DFT results

DFT-PBEsol run on ordered TiSi0.5Ge0.5 in Pmc21, No. 26, 1/1 superlattice finished: density of states within about 0.4 eV of the Fermi energy = 0.407 states/eV per atom
DFT-r2SCAN run on Ru2 Si1 in Pnma, No. 62 finished: density of states within about 0.4 eV of the Fermi energy = 0.746 states/eV per atom
DFT-HSE06 run on Co1 La2 Ni1 in P-3m1, No. 164, 1/1 superlattice finished: density of states within about 0.4 eV of the Fermi energy = 0.490 states/eV per atom
DFT-r2SCAN run on As1 Cu3 S2 Se2 in Cmm2, No. 35, 1/1 superlattice finished: density of states within about 0.4 eV of the Fermi energy = 0.400 states/eV per atom
AM05 run on C2 Cr1 V4 Zr1 in Amm2, No. 38, 1/1 superlattice finished: density of states within about 0.4 eV of the Fermi energy = 0.742 states/eV per atom
DFT (LDA) run on Ir3 Nb1 in P63/mmc, No. 194 finished: density of states within about 0.4 eV of the Fermi energy = 0.433 states/eV per atom
WC run on SrFeO2 in Cmcm finished: density of states within about 0.4 eV of the Fermi energy = 0.600 states/eV per atom, spin polarization near the Fermi level = -56.74 %, largest local magnetic moment (spin contribution) = 3.048 μ_B [measured: SrFeO2 (P4/mmm): ordered moment 3.6 μB (for Fe, 10 K, neutron powder diffraction)]
DFT-r2SCAN run on Nb2Cu in I4/mcm finished: density of states within about 0.4 eV of the Fermi energy = 0.928 states/eV per atom
DFT-PBEsol run on Fe1 Mn2 Ni1 in Cmmm, No. 65 (remark: doubtful) finished: density of states within about 0.4 eV of the Fermi energy = 1.334 states/eV per atom, spin polarization near the Fermi level = 21.88 %, largest local magnetic moment (spin contribution) = 1.148 μ_B
r²SCAN+D3(BJ) run on Ag1 Au1 Cd1 Cu1 Sc4 in R-3m, No. 166, 2/2 superlattice finished: density of states within about 0.4 eV of the Fermi energy = 0.749 states/eV per atom
DFT-HSE06 run on Ag2 Al1 Co4 Sn1 in P4/mmm, No. 123, 1/1 superlattice finished: density of states within about 0.4 eV of the Fermi energy = 0.335 states/eV per atom, spin polarization near the Fermi level = -30.83 %, largest local magnetic moment (spin contribution) = 1.846 μ_B
DFT-HSE06 run on Ba2 Ca2 Cd1 Mg3 in Fmmm, No. 69, 1/1 superlattice finished: density of states within about 0.4 eV of the Fermi energy = 0.744 states/eV per atom